{"compound": "monoclinic ordered Cd0.5Mg0.5Cl2", "space_group": "#12", "method": "r2SCAN+D3(BJ)", "remark": "without LO-TO splitting", "ω_max(Γ) [1/cm]": 301}
{"compound": "rhombohedral Na2FBr", "space_group": "#166", "method": "GGA-PBEsol", "remark": "without LO-TO splitting", "ω_max(Γ) [1/cm]": 233}
{"compound": "rock-salt NbC", "space_group": "Fm-3m", "system": "+2.25% biaxial strain in the (001) plane", "method": "LDA", "remark": "without LO-TO splitting", "ω_max(Γ) [1/cm]": 568, "observed": "unstrained NbC (Fm-3m): zone-centre TO phonon 17 THz (zone-centre optical mode, TO and LO not distinguished)"}
{"compound": "cubic Cd2MgTeO6", "space_group": "#225", "method": "r²SCAN", "remark": "without LO-TO splitting", "ω_max(Γ) [1/cm]": 871}
{"compound": "β-silicon nitride", "system": "started as P63/m", "method": "GGA-PBEsol", "remark": "without LO-TO splitting", "ω_max(Γ) [1/cm]": 1040, "observed": "highest zone-centre phonon 1047 cm⁻¹ (Raman)"}
{"compound": "trigonal Pb2SbBr", "space_group": "#156", "method": "PET-MAD-S 1.6 (machine-learned potential)", "remark": "without LO-TO splitting", "ω_max(Γ) [1/cm]": 126}
{"compound": "hcp In", "space_group": "P63/mmc", "method": "vdW-DF", "remark": "without LO-TO splitting", "ω_max(Γ) [1/cm]": 93}
{"compound": "CuPt-ordered In0.5Ga0.5P", "system": "-2% biaxial strain in the (0001) plane", "method": "LDA", "remark": "without LO-TO splitting", "ω_max(Γ) [1/cm]": 370, "observed": "unstrained In0.5Ga0.5P (alloy, F-43m): highest zone-centre phonon 372 cm⁻¹ (infrared transmission)"}